| Formula | Space group | Case | lab value | Theory | V/N [Å³ per atom] |
|---|---|---|---|---|---|
| Ni4Au2Si7 | C2/m | - | - | PBE | 14.1 |
| zinc blende SiGe | F-43m, No. 216 | - | - | LAK | 22.0 |
| monoclinic cadmium tin oxide CdSnO3 | C2/m, No. 12 | - | - | MACE-MPA-0 (machine-learned potential) | 14.5 |
| orthorhombic strontium hafnium titanium oxide Sr2HfTiO6 | Amm2, No. 38 | [010] axis strained uniaxially by -3% | - | PBE | 13.2 |
| cubic niobium oxide NbO2 | Fm-3m, No. 225 | at 6 GPa | NbO2 (I41/a) at ambient pressure: volume = 11.59 Å³/atom (diffraction) | PBEsol | 9.8 |
| orthorhombic hafnium zirconium titanium nitride HfZr2Ti2N5 | Immm, No. 71 | - | - | PET-OMat-S (machine-learned potential) | 11.1 |
| trigonal Zn3SSeTe | P3m1, No. 156 | - | - | PBEsol | 23.0 |
| rhombohedral NbVCSi | R3m, No. 160 | under biaxial strain of -0.5% in the (0001) plane | - | PBE | 12.9 |
| GeSiO4 | P321 | - | - | rigid-ion Morse (force field) | 18.2 |
| orthorhombic NbZrPbSnO6 | Imm2, No. 44 | [100] axis strained uniaxially by -1.5% | - | SevenNet-l3i5 (machine-learned potential) | 14.6 |
| tetragonal Al-Ga compound AlGa | P4/mmm, No. 123 | at 2 GPa | - | MACE-MPA-0 (machine-learned potential) | 16.8 |
| trigonal zinc tantalum oxide Zn4Ta2O9 | P-3c1, No. 165 | - | - | r²SCAN | 11.0 |
| monoclinic CoPtGeSi | P2_1, No. 4 | - | - | PET-OMat-S (machine-learned potential) | 13.8 |
| orthorhombic Ga3InPAs3 | Pmm2, No. 25 | - | - | PET-OMAD-S+D3(BJ) (machine-learned potential) | 22.6 |
| trigonal Zn3S2Te | P3m1, No. 156 | - | - | SevenNet-0 (machine-learned potential) | 23.2 |
| rock salt HfN | Fm-3m, No. 225 | - | volume = 11.53 Å³/atom (diffraction) | PBEsol | 11.3 |